DFT results

LDA gives Na3Ag2 (P4/mmm) a volume per atom of 22.2 Å³/atom.
AM05 gives YLuO3 (P3m1) a calculated minimum direct band gap of 4.102 eV.
vdW-DF-cx predicts that PbCaFeBiO6 (F-43m) (remark: doubtful: it includes the strain energy of another functional's geometry) has an E_f of -1.63 eV per atom.
PBE gives HfZrTi2O8 (C2/m) (+0.5% equibiaxial strain in (100)) a reciprocal of the direction-averaged inverse hole effective mass of 1.935 m_0.
PBE+U gives Li5MnCo4O10 (C2/m) a magnetization M of 0.20 Bohr magnetons per atom.
PBE predicts that RbNiBr3 (P63/mmc) (on the lattice of RbNiCl3) has a maximum spin magnetic moment on a single atom of 1.359 Bohr magnetons.
PET-OMat-S (machine-learned potential) gives SrCoPO2 (P4/mmm) a c11 of 112.3 GPa, a c12 of 102.5 GPa, a c13 of 38.95 GPa, a c33 of 164.0 GPa and a c44 of -28.87 GPa.
HSE03 predicts that SnGeO4 (Cmmm) has a calculated band gap of 2.09 eV.
PBE predicts that AlInN2 (C2/m) has a mean bond length between the Al site and its 6 nearest neighbours of 2.184 angstrom.
r2SCAN gives In2Ga3Sb3N8 (Pm) (at the lattice parameters of In2Ga3Al3N8) an average nearest-neighbor distance of 1.930 angstrom and a mean bond length between the Sb site and its 4 nearest neighbours of 2.126 angstrom.
MS2 gives LiZn (P4/mmm) an E_f of -0.10 eV per atom.
PBEsol predicts that CdMnO2 (R-3m) has a magnetization M of 1.24 Bohr magnetons per atom.
r2SCAN gives SbTaAs2Cl2 (P3m1) a calculated band gap of 0.00 eV.
r2SCAN gives Mn3Zn (I4/mmm) an average DOS within approximately ±0.2 eV of the Fermi level of 0.735 states/eV per atom, a mean magnitude of the group velocity on the Fermi surface of 3.576 10⁵ m/s, a DOS spin polarization near EF of -51.97 % and a maximum spin magnetic moment on a single atom of 3.291 Bohr magnetons.
PBEsol gives Rb3TaO8 (I-42m) a density ρ of 4.727 g/cm3, an average nearest-neighbor distance of 1.868 angstrom, an a of 7.063 angstrom, a cell parameter along the c axis of 7.962 angstrom and a first-shell ⟨d⟩ at the Rb site of 3.035 angstrom. Measurements on it find a = 7.06, c = 8.07 Å (K3CrO8 type).
SevenNet-0 (machine-learned potential) predicts that zinc-blende SiGe (-0.75% equibiaxial strain in (001)) (remark: without LO-TO splitting) has a highest-frequency Γ mode without LO–TO splitting of 333 cm⁻¹. As measured, Si0.5Ge0.5 (diamond-type random alloy, Fd-3m) has a highest zone-centre phonon of 490 cm⁻¹ (film, 300 K, Raman scattering).
PBE gives PtNiGe2 (P21/m) (+1% equibiaxial strain in (001)) a calculated band gap of 0.00 eV.
PBE gives MnSnO3 (R3c) (remark: doubtful) an average DOS within approximately ±0.2 eV of the Fermi level of 0.137 states/eV per atom.
PBEsol predicts that KLaTi2O6 (P4/mmm) has a calculated band gap of 1.82 eV.
r2SCAN predicts that GeSiCSn (Pmm2) has a volume per atom of 18.0 Å³/atom.
PBE gives InScAl4N6 (Cm) an electron effective mass of 0.30 m_0.
SevenNet-0 (machine-learned potential) gives Pt7PdGeSi7 (Pm) (+1.5% uniaxial strain parallel to [001]) a strain energy of 0.834 meV/atom and a uniaxial stress σ (positive in tension) of 1.196 GPa.
PBEsol predicts that SrPbZr2O6 (Amm2) has a calculated minimum direct band gap of 3.264 eV.
HSE06@PBE predicts that Ge2HfSnO6 (P4/mmm) has a calculated band gap of 2.74 eV.
MACE-MPA-0+D3(BJ) (machine-learned potential) predicts that Zn4GeSi3As8 (P-4) has a shear modulus (VRH average) of 29.93 GPa, an aggregate Young's modulus Y (VRH) of 79.41 GPa, a c11 of 104.8 GPa, a c12 of 64.92 GPa, a c13 of 64.23 GPa and a c33 of 92.10 GPa.
LDA gives SnSb (P6/mmm) (P = 1.5 GPa) (remark: without LO-TO splitting) a highest-frequency Γ mode without LO–TO splitting of 141 cm⁻¹.
PBE gives AuSe (P63/mmc) (remark: doubtful: it includes the strain energy of another functional's geometry) an energy relative to the C2/m (form 1) phase of 222.6 meV/atom.
CHGNet 0.3.0 (machine-learned potential) predicts that ZrBeSi (P63/mmc) (remark: without LO-TO splitting) has a highest-frequency Γ mode without LO–TO splitting of 479 cm⁻¹.
PBEsol predicts that Ga2Al2B3As7 (I-4m2) (+2.4% uniaxial strain parallel to [100]) has a volume per atom of 18.9 Å³/atom.
PET-OMat-S+D3(BJ) (machine-learned potential) predicts that GeSiO4 (Cmmm) (+2% equibiaxial strain in (001)) has a volume per atom of 9.0 Å³/atom.
PBE gives HfTaN2 (P-6m2) an average DOS within approximately ±0.2 eV of the Fermi level of 0.483 states/eV per atom and a mean magnitude of the group velocity on the Fermi surface of 3.545 10⁵ m/s.
PET-OMat-S (machine-learned potential) predicts that ScNb3 (P2/m) (-2% uniaxial strain parallel to [100]) has a strain energy of 2.131 meV/atom and a uniaxial stress σ (positive in tension) of -1.886 GPa.